First-principles data

Within TPSS, hcp Zn (uniaxial strain ∥ [0001]: +1%) is found to have an average DOS within approximately ±0.2 eV of the Fermi level of 0.196 states/eV per atom and a Fermi-surface average of vF of 14.64 10⁵ m/s.
tetragonal SnFeCa2O6 (space group P4/mmm, tetragonal) was studied in DFT (PBEsol), where its largest single-site spin moment (m_max) equals 2.762 μB.
trigonal VWS2Se2 (space group P3m1, trigonal) (biaxial ε∥ = +2.4%, (0001) plane) was studied in revTPSS, where its average DOS within approximately ±0.2 eV of the Fermi level equals 0.272 states/eV per atom, its near-EF spin polarization equals -57.86 % and its largest single-site spin moment (m_max) equals 0.833 μB.
Within r2SCAN meta-GGA, a 2D sheet of GaSBr is found to have an E_vac − E_CBM of 4.8 eV.
Within DFT (PBEsol), tetragonal Mg2NaKAs2 (space group P4mm, tetragonal) (biaxial ε∥ = +1.5%, (100) plane) is found to have a calculated VBM–CBM gap of 0.8 eV.
Within DFT (PBE), LuSi2NbO8 (space group I-4m2) (+2.4% biaxial strain in the (100) plane) is found to have a volume per atom of 12 Å^3/atom.
Within DFT (PBEsol), rhombohedral GaScN2 (space group R-3m, rhombohedral) (at the lattice parameters of ScInN2) is found to have a mean high-frequency relative permittivity of 10.13.
tetragonal perovskite TiBaO3 (uniaxial strain ∥ [100]: +1%) was studied in GW (G0W0 from PBE), where its calculated VBM–CBM gap equals 3.3 eV. Experiment gives unstrained TiBaO3 (tetragonal, P4mm) a band gap of 3.2 eV.
trigonal VHf2Se3Te3 (space group P3m1, trigonal) was studied in DFT (PBE), where its magnetization M equals 0.1 Bohr magnetons per atom.
Within PBE0, rhombohedral ZnGaInO4 (space group R3m, rhombohedral) is found to have a calculated VBM–CBM gap of 3.8 eV. Experimentally, ZnGaInO4 (R-3m) has a band gap of 3.27 eV (powder, optical gap).
BaMoP2O8 (space group C2/m) (-2% uniaxial strain along [001]) was studied in DFT (PBEsol), where its largest single-site spin moment (m_max) equals 1.659 μB, its strain energy equals 1.637 meV per atom and its longitudinal stress in uniaxial tension (+) or compression (−) equals -1.681 GPa. Measurements on unstrained BaMoP2O8 (monoclinic yavapaiite-type, C2/m) find an ordered moment of 1.42 μB (for Mo, 1.5 K, neutron powder diffraction).
Within MACE-MPA-0 (machine-learned potential), rhombohedral Nb2Ti3C2N3 (space group R3m, rhombohedral) is found to have a K0 of 294 GPa.